Calculated properties

WIrB in Pnma / r²SCAN / net magnetic moment μ: 0.00 Bohr magnetons per atom
rhombohedral Rb2CuMo2Br9 in R3m, No. 160 / r²SCAN / maximum local moment m_max: 1.89 μB / net magnetization: 0.00 T
rock-salt TiN in Fm-3m / GGA-PBE / bulk modulus K: 279 GPa; vs experiment: bulk modulus = 292 GPa
Ho3NiGe2 in Pnma / r²SCAN / ρ_calc: 8.92 g/cm^3 / E_compound − E_competing phases: -15 meV per atom / density of states at the Fermi level: 0.44 per eV per atom
NaLi2AlF6 in P42/n / DD-RSH-CAM / theoretical bandgap difference (lowest direct − fundamental, DD-RSH-CAM): 0.12 eV
trigonal AlSCl in P3m1, No. 156 / rev-vdW-DF2 / atomic volume: 23.3 Å3/atom
orthorhombic Ca3SiO in Pnma, No. 62 / G0W0 from r2SCAN / smallest vertical quasi-particle gap at the G₀W₀ level with an r²SCAN reference: 0.83 eV / E_g,dir − E_g (G0W0 on r2SCAN): 0.00 eV; vs experiment: band gap = 0.87 eV (powder, diffuse reflectance)
CaMnO2 in Fd-3m / r2SCAN+U / ρ_calc: 4.29 g/cm^3 / E_compound − E_competing phases: 24 meV per atom
tetragonal Ag2TiIn in I4/mmm, No. 139 / r²SCAN / formation energy from the elements: -0.03 eV atom⁻¹
tetragonal CsBe4SbAs2 in P4/mmm, No. 123 / r2SCAN+rVV10 / theoretical band gap: 0.34 eV
orthorhombic RhPdAs in Pnma, No. 62 / r²SCAN / ρ_calc: 10.46 g/cm^3 / E_compound − E_competing phases: -33 meV per atom / crystal binding energy relative to isolated atoms: 4.63 eV atom⁻¹ / density of states at the Fermi level: 0.19 per eV per atom
tetragonal Ce2B7C in P4bm, No. 100 / GGA-PBE / net magnetic moment μ: 0.00 Bohr magnetons per atom